First-principles data

Calculations on tetragonal KBaMn4P4 in P4/mmm, no. 123 with DFT-r2SCAN yield a theoretical band gap of 0.00 eV.
With r2SCAN+U, we obtain for orthorhombic Li2TiVO4 in Imma, no. 74 a theoretical band gap of 0.25 eV.
Calculations on Tl2BiSbO4 in C2 with r2SCAN+rVV10 yield a theoretical band gap of 1.29 eV.
Calculations on stannite-type CuZn2GaSe4 with DD-r2SCANH with spin-orbit coupling yield a theoretical band gap of 1.89 eV.
With DFT-r2SCAN, we obtain for tetragonal CsSn in I4_1/a, no. 88 a theoretical band gap of 1.01 eV.
Calculations on orthorhombic VOCl2 in Imm2, no. 44 with DFT-r2SCAN yield a theoretical band gap of 1.64 eV.
With DFT-HSE06, we obtain for trigonal BaPb2Cl6 in P-3m1, no. 164 a theoretical band gap of 4.93 eV.
With DFT-HSE06, we obtain for AgAlSe2 in P3m1 a theoretical band gap of 1.87 eV. In experiments on AgAlSe2 (I-42d), the band gap is 2.7 eV (powder, diffuse reflectance).